First-principles data

## monoclinic F12Fe3Rb4 (C2/m, monoclinic)
r²SCAN+U results
volume: 15.1 Å³/atom

## triclinic CuFe5Ni4 (P-1, triclinic)
r2SCAN results
volume: 11.3 Å³/atom

## monoclinic AgIr4S8 (C2/m, monoclinic)
r2SCAN results
volume: 17.6 Å³/atom

## tetragonal Au4MgMn (P4/mmm, tetragonal)
r2SCAN results
volume: 17.2 Å³/atom

## rhombohedral I6InRb2Sb (R3, rhombohedral)
r²SCAN+rVV10 results
volume: 45.1 Å³/atom

## cubic AuCu4Er (F-43m, cubic)
r2SCAN results
volume: 14.4 Å³/atom

## triclinic Fe10O11 (P-1, triclinic)
r²SCAN+U results
volume: 10.3 Å³/atom

## Pb3Sb8S15 (C2/c)
r²SCAN+rVV10 results
volume: 25.9 Å³/atom
experimental value: volume 25.57 Å³/atom (diffraction)

## triclinic PdSeTe2 (P-1, triclinic)
r²SCAN+rVV10 results
volume: 27.6 Å³/atom

## LaPt7Sb2P2 (I4/mmm)
r2SCAN results
volume: 19.7 Å³/atom

## tetragonal CuIn2NaSe4 (I-4, tetragonal)
r²SCAN+rVV10 results
volume: 26.9 Å³/atom

## hexagonal Co6Fe6La2P7 (P-6, hexagonal)
r2SCAN results
volume: 12.7 Å³/atom

## orthorhombic CuNi3 (Pmmm, orthorhombic)
r2SCAN results
volume: 10.7 Å³/atom

## orthorhombic RhScSn2 (Cmcm, orthorhombic)
r2SCAN results
volume: 20.3 Å³/atom

## monoclinic AuPdTe3 (P2_1/m, monoclinic)
r²SCAN+rVV10 results
volume: 26.1 Å³/atom

## tetragonal Bi3Br4GdO4 (P4mm, tetragonal)
r²SCAN+rVV10 results
volume: 20.7 Å³/atom

## monoclinic Al2CaSb4Sr2 (C2/m, monoclinic)
r²SCAN+rVV10 results
volume: 30.2 Å³/atom

## tetragonal AlCaGa (P4/nmm, tetragonal)
r2SCAN results
volume: 22.1 Å³/atom

## orthorhombic BeF3In (Pnma, orthorhombic)
r2SCAN results
volume: 14.5 Å³/atom

## tetragonal CoCrRh2 (I4/mmm, tetragonal)
r2SCAN results
volume: 13.2 Å³/atom

## KIn2NpCl6 (R3)
r²SCAN+rVV10 results
volume: 31.6 Å³/atom

## LaIn5 (Immm)
r2SCAN results
volume: 26.7 Å³/atom

## K2AgAuF6 (I4/mmm)
r2SCAN results
volume: 17.5 Å³/atom

## cubic Ir7Sn6Zr4 (Im-3m, cubic)
r2SCAN results
volume: 18.5 Å³/atom

## orthorhombic In5NbSc6 (Cmmm, orthorhombic)
r2SCAN results
volume: 22.0 Å³/atom

## orthorhombic Pd2Rh3Ta3 (Pmmm, orthorhombic)
r2SCAN results
volume: 15.3 Å³/atom

## LaIn2Bi3 (Cmmm)
r²SCAN+rVV10 results
volume: 30.3 Å³/atom

## G-phase Ni16Si7Ta6
r2SCAN results
volume: 11.9 Å³/atom

## ErYO2Se (P3m1)
r2SCAN results
volume: 17.0 Å³/atom

## monoclinic N3RaRe (C2/c, monoclinic)
r2SCAN results
volume: 19.8 Å³/atom

## triclinic BrClNpSe2 (P-1, triclinic)
r²SCAN+rVV10 results
volume: 29.9 Å³/atom

## orthorhombic AlOY3 (Cmcm, orthorhombic)
r2SCAN results
volume: 21.6 Å³/atom